DFT results

[PET-OMat-S (machine-learned potential)] Zr2RuGa3 (P63/mmc), (10-10) surface, 4.5 Å film: surface energy = 1.42 J/m²
[PBEsol] tetragonal La₂Pt₄Ga₃Al (P4̄m2): density of states within about 0.4 eV of the Fermi level = 0.672 states/eV per atom
[OFR2] orthorhombic Ba₂Pd₃Ga₄Sn (C222), lanthanum substituting for barium, 1-in-6 replacement (remark: doubtful: it includes the strain energy of another functional's geometry): substitution energy = -0.70 eV
[HSE06] orthorhombic BaHOBr(010) surface (Pnma), 8.6 Å thick film: surface energy = 0.23 J/m²
[r2SCAN+SOC] hexagonal Hf₂GaN(101̄0) surface (P6₃/mmc), 11.0 Å thick film (remark: doubtful: it includes the strain energy of another functional's geometry): surface energy = 2.47 J/m²
[LDA] orthorhombic Tl₃ClBr₂(100) surface (Immm), 11.5 Å thick film: ionization energy = 5.58 eV
[OFR2] monoclinic Zn₈SSe₄Te₃ (Pm), neutral vacancy on the tellurium sublattice (site 2 of 3), 32-atom cell, chemical potentials of the pure elements (remark: doubtful: it includes the strain energy of another functional's geometry): formation energy = 3.12 eV
[MS-B86bl] hexagonal Mg₃Pd₂Ag₃ (P6̄2m), neutral vacancy on the magnesium sublattice, 24-atom cell, chemical potentials of the pure elements (remark: doubtful: it includes the strain energy of another functional's geometry): formation energy = 2.12 eV
[r2SCAN] cubic copper germanide (Cu₃Ge) (Pm3̄m), (111) surface, 14.8 Å thick film: work function = 4.78 eV; vs expt.: Cu3Ge (ε1 (orthorhombic), Pmmn): work function = 4.47 eV (film, epitaxial on c-plane sapphire, twinned, average over surface, KPFM)
[r2SCAN] orthorhombic La₃AlO(100) surface (Cmcm), 7.6 Å thick film: work function = 2.21 eV
[HISS] monoclinic Ti₂TaNb₈(100) surface (C2/m), 11.6 Å thick film: calculated band gap = 0.00 eV
[PBEsol] tetragonal Sr₂Ti₂O₅ (P4/mmm), neutral strontium self-interstitial, 36-atom cell, chemical potentials of the pure elements: formation energy = 7.45 eV
[HSE06] orthorhombic copper indium telluride (CuInTe₂) (Pmn2₁), (100) surface, 8.8 Å thick film: electron affinity = 3.86 eV
[r2SCAN+rVV10] orthorhombic tricobalt boride (Co₃B) (Pnma), (100) surface, 5.1 Å thick film (remark: doubtful: it includes the strain energy of another functional's geometry): surface energy = 3.19 J/m²
[DSH] monoclinic In₃AlAs₄ (Cm), titanium substituting for aluminum (site 2 of 2), 1-in-6 replacement: calculated widest gap near the Fermi level = 1.002 eV, calculated gap between filled and empty levels = 1.002 eV, net spin moment of the cell = 1 μB, largest spin moment on one atom = 0.940 μB
[DD-PBE0] ilmenite CdSnO3 (R-3), neutral Sn-on-Cd antisite, 40-atom cell: calculated widest gap near the Fermi level = 1.836 eV, calculated gap between filled and empty levels = 1.827 eV; vs expt.: undoped CdSnO3 (ilmenite, R-3): band gap = 3.07 eV
[HSE06] IrCuAl6 (P4/mmm), neutral Al vacancy (next to 8 Al and 4 Cu), 32-atom cell: density of states within about 0.4 eV of the Fermi level = 0.342 states/eV per atom
[PBEsol] monoclinic Pd₃Sn₄ (C2/m): volume = 20.8 Å³ per atom
[HISS+SOC] CsHSe, (100) film, ~10 Å thick, indexed on the ordered crystal's axes, outermost Cs replaced by Tl: calculated band gap = 2.92 eV
[HSE06] hexagonal MnFe (P6̄m2), chromium substituting for iron, 1-in-18 replacement: substitution energy = -0.36 eV
[HSE06] tetragonal copper aluminium diselenide (CuAlSe₂) (P4₂/m), zinc substituting for copper, 1-in-8 replacement (remark: doubtful: the cell's symmetry or starting geometry may have kept it from a lower structure): calculated widest gap near the Fermi level = 2.044 eV, calculated gap between filled and empty levels = 0.945 eV; vs expt.: undoped CuAlSe2 (I-42d): band gap = 2.61 eV (diffuse reflectance)
[PBEsol] orthorhombic Ag₂HgGeS₂Se₂(110) surface (Fmm2), 8.6 Å thick film: surface energy = 0.48 J/m²
[HSE03] monoclinic Cs₂SrPb₂Se₄(100) surface (C2/m), 8.3 Å thick film: electron affinity = 2.66 eV
[r2SCAN] orthorhombic Ti₂OF₅ (Imm2), vanadium substituting for titanium, 1-in-8 replacement: lattice constant a = 5.505 Å, lattice constant b = 7.588 Å, lattice constant c = 5.505 Å, mean distance from the doped site to its 6 nearest neighbours = 1.976 Å, change in volume per atom = -0.150 %
[r2SCAN] monoclinic TaNbCr₂B₄ (Cm): mean distance from Nb to its 7 nearest neighbours = 2.345 Å, mean distance from Ta to its 7 nearest neighbours = 2.344 Å
[mBEEF] CdI2, neutral Cd vacancy in a sheet, 36-atom cell: ionization energy = 6.90 eV
[HISS] orthorhombic CaPtP(110) surface (Pmc2₁), 11.5 Å thick film (remark: doubtful: it includes the strain energy of another functional's geometry): surface energy = 1.45 J/m²
[LDA] orthorhombic Ni₂PO₅ (Fddd), neutral hydrogen interstitial defect, 32-atom supercell: density of states within about 0.4 eV of the Fermi level = 0.324 states/eV per atom, spin polarisation near the Fermi level = 3.94 %, net spin moment of the cell = 0.395 μB, largest spin moment on one atom = 1.272 μB
[GAM] rhombohedral ScGaN₂(101̄0) surface (R3̄m), 5.4 Å thick film (remark: doubtful: it includes the strain energy of another functional's geometry): surface energy = 0.92 J/m²
[r2SCAN+rVV10] monoclinic Ga₂AlBAs₄(010) surface (Cm), 5.7 Å thick film: ionization energy = 5.33 eV
[vdW-DF2] hexagonal Y₂TeS(112̄0) surface (P6₃/mmc), 10.0 Å thick film (remark: doubtful: it includes the strain energy of another functional's geometry): surface energy = 0.87 J/m²
[r2SCAN] ScTe (P63/mmc), W substituting for Sc, 6.25% W: density of states within about 0.4 eV of the Fermi level = 0.682 states/eV per atom